We ran MACE-MPA-0 (machine-learned potential) on In6S7 (hexaindium heptasulfide) (P2_1/m) (+0.75% equibiaxial strain in (001)) and found that its energy relative to the unstrained cell is 0.608 meV/atom and its mean in-plane stress, positive in tension is 0.527 GPa.

When Ge3N8Si3 (C2) (at the lattice parameters of Sn3Si3N8) is calculated with hybrid DFT (HSE06), the mean distance to the nearest neighbour is 1.834 Å and the mean distance from the Ge site to its 4 nearest neighbours is 1.936 Å.

We ran DFT (r2SCAN) on BeCaHP (P3m1) and found that its formation energy is -0.89 eV per atom.

We ran DFT (PBEsol) on LuSe2 (Pmmn) (+3% [100] uniaxial strain) (remark: doubtful: the cells may differ in a second way, such as a distortion that only some of them made, so their differences needn't come from the stated change) and found that its mean distance to the nearest neighbour is 2.790 Å, its shortest distance from Lu to its first shell of neighbours is 2.853 Å and its longest distance from Lu to its first shell of neighbours is 3.033 Å.

We ran r²SCAN+D4 on C6H4BrNO (P21) (at 2 GPa) (remark: doubtful) and found that its hole mass (harmonic mean over directions) is 4.377 m_e.

When Br6FeNaRb2 (Immm) (120° spin spiral) is calculated with B3LYP, the largest spin moment on one atom is 3.932 μB and the energy relative to the parallel start is -11.60 meV per Fe atom.

We ran SevenNet-0 (machine-learned potential) on Ni2BrCl3 (P-1) (P-1 order with 50% unlike pairs) (remark: doubtful: it includes the strain energy of another functional's geometry) and found that its energy relative to the P1 order with 50% unlike pairs is -0.856 meV/atom.

We ran DFT (PBEsol) on GePPt5 (P4/mmm) and found that its density of states within about 0.2 eV of the Fermi level is 0.457 states/eV per atom, its shear modulus (Hill average) is 35.14 GPa, its Young's modulus (Hill average) is 100.3 GPa, its elastic constant C11 is 288.0 GPa, its elastic constant C12 is 234.4 GPa and its elastic constant C13 is 172.8 GPa.

We ran r²SCAN+D3(BJ)-ATM on C3H5N9 (P-1) (at 4.5 GPa) and found that its theoretical band gap is 3.27 eV.

When NiPdSiSr (P-3m1) is calculated with SOGGA, the formation energy is -0.58 eV per atom.

When Au3Mg2RhZn10 (Cm) is calculated with hybrid DFT (HSE06) (remark: doubtful: it includes the strain energy of another functional's geometry), the formation energy is -0.25 eV per atom.

When chalcopyrite cadmium tin phosphide (I-42d) is calculated with DFT (r2SCAN), the volume is 25.5 Å³ per atom.

We ran SevenNet-l3i5+D3(BJ) (machine-learned potential) on CO2 (carbon dioxide) (Pa-3) (at 1 GPa) and found that its volume is 13.4 Å³ per atom. As measured, CO2 (Pa-3) at ambient pressure has a volume of 14.82 Å³/atom (150 K, diffraction).

We ran DFT (PBEsol) on Ba2NbO6Tl (I4/m) and found that its volume is 14.8 Å³ per atom.

We ran DFT (r2SCAN) on CrCu3La2P4 (P-4m2) and found that its formation energy is -0.79 eV per atom.

When MnPb4Se4Te (I-4) is calculated with DFT (r2SCAN), the hole mass (harmonic mean over directions) is 0.398 m_e and the largest spin moment on one atom is 4.431 μB.

We ran rVV10 on C14H4Te12 (P-1) (at 3 GPa) and found that its volume is 18.5 Å³ per atom.

We ran PET-OMAD-S (machine-learned potential) on Ge3Si2C (P3m1) (+1% biaxial strain in the (10-10) plane) and found that its volume is 18.2 Å³ per atom.

We ran DFT (PBEsol) on GaLaZn (P6_3mc) and found that its density of states within about 0.2 eV of the Fermi level is 0.180 states/eV per atom.

When S2Se2TiZr (P-3m1) is calculated with rVV10, the elastic constant C33 is 46.26 GPa, the elastic constant C44 is 11.88 GPa and the Poisson's ratio (Hill average) is 0.244.

When Al4Co2Pd (Imm2) is calculated with hybrid DFT (HSE06), the formation energy is -0.25 eV per atom.

When Al2C2Ta (Immm) (at 1.5 GPa) is calculated with HISS, the volume is 11.6 Å³ per atom.

We ran hybrid DFT (HSE06) on V (Im-3m) (+1.5% uniaxial strain along [111]) and found that its volume is 13.0 Å³ per atom. In the lab, unstrained V (Im-3m) shows a volume of 13.78 Å³/atom (diffraction).

We ran DFT (PBEsol) on Ge3Se3SnTe (Amm2) (+1% equibiaxial strain in (100)) and found that its volume is 24.4 Å³ per atom.

When Pd3SeS5 (R3) is calculated with optB88-vdW, the density of states within about 0.2 eV of the Fermi level is 0.339 states/eV per atom.

When Cu2GeTe3 (copper germanium telluride) (Imm2) (+1% [001] uniaxial strain) is calculated with MS1, the density of states within about 0.2 eV of the Fermi level is 0.161 states/eV per atom.

When 3R delafossite CuO2Y (+1% equibiaxial strain in (0001)) is calculated with hybrid DFT (HSE06), the lattice constant a is 3.557 Å, the lattice constant c is 17.02 Å, the density is 4.928 g/cm³, the mean distance to the nearest neighbour is 1.940 Å, the shortest distance from Y to its first shell of neighbours is 2.290 Å and the longest distance from Y to its first shell of neighbours is 2.290 Å. Experiment gives unstrained CuO2Y (delafossite, R-3m) a = 3.533, c = 17.136 Å.

We ran SCAN+rVV10 on GaIn2S (Cmcm) (-3% (010) biaxial strain, out-of-plane dimension fixed) and found that its theoretical band gap is 0.00 eV.

We ran DFT (PBEsol) on AsGa2O7PZn (R3) and found that its formation energy is -1.57 eV per atom.

When AgC2Zr3 (P6_3/mmc) is calculated with DFT (PBEsol), the formation energy is -0.68 eV per atom.

We ran DFT (r2SCAN) on cubic potassium hexachlorostannate (+2% (001) biaxial strain, out-of-plane dimension fixed) and found that its mean distance to the nearest neighbour is 2.696 Å, its shortest distance from Sn to its first shell of neighbours is 2.441 Å and its longest distance from Sn to its first shell of neighbours is 2.450 Å.

We ran DFT (r2SCAN) on As2Sb2Se3Te3 (Imm2) and found that its theoretical band gap is 0.00 eV.